Computed values

At the PBEsol on HSE06 bands with spin–orbit coupling level, AuPS₂ [Pm, #6] shows an electron mobility averaged over all directions at room temperature of 120.8 cm2/V·s and an isotropically averaged hole mobility (T = 300 K) of 18.52 cm2/V·s.
According to PET-OMat-S (machine-learned potential), Pt₃Mg₂Ca [P4/mmm, #123] has a C44 of 58.96 GPa, a Voigt-Reuss-Hill Poisson ratio ν_VRH of 0.328, a polycrystalline longitudinal sound velocity of 3.829 km s⁻¹, an aggregate shear-wave velocity VS of 1.938 km s⁻¹ and a θD from the mean sound velocity of 249.6 K.
At the HSE06 level, Zn₂CdSe₃ [P3m1, #156] (at 3 GPa) shows a calculated E_gap of 1.9 eV.
According to PBEsol, ordered Nb₀.₅Ta₀.₅Al₃ [C2/m, #12] (remark: doubtful) has an EPC constant λ of 0.104 and an electron mean free path λ (300 K) of 36.19 nm.
At the r²SCAN+SOC level, Al₅N₂P₂As [R3m, #160] shows a ΔEf of -0.7 eV per atom.
According to PET-OMAD-S (machine-learned potential), PtBa₃N [Pm3̄m, #221] has a B0 of 37 GPa.
At the MACE-MPA-0 (machine-learned potential) level, TaPt5 [C2/m] (+3% biaxial strain in the (001) plane, other dimensions held) shows a lowest optical phonon frequency at Γ (imaginary shown as negative) of 67.38 cm-1.
According to SCAN, PtCs₂Cl₆ [Fm3̄m, #225] has a mean atomic volume of 30 Å3/atom. Measurements on PtCs2Cl6 (Fm-3m) find a volume of 29.41 Å³/atom (diffraction).
According to PBEsol, Au3Ag2Sn [R32] has a product of resistivity and electron mean free path along the c direction of 21.00 10⁻¹⁶ Ω m².
According to PBEsol, PdSrTe [P6̄m2, #187] has a lowest optical phonon frequency at Γ (imaginary shown as negative) of 60.11 cm-1.
At the HISS level, wurtzite BeO [P63mc] (+1% uniaxial strain along [1-100]) shows a calculated E_gap of 10.8 eV. Measurements on unstrained BeO (P63mc) find a band gap of 10.59 eV (ground-state structure, not zinc-blende; at Γ).
According to HSE06, NbAgRb₂O₄ [I4̄2m, #121] (on the lattice of Rb2KNbO4) has a lowest optical phonon frequency at Γ (imaginary shown as negative) of -105.7 cm-1.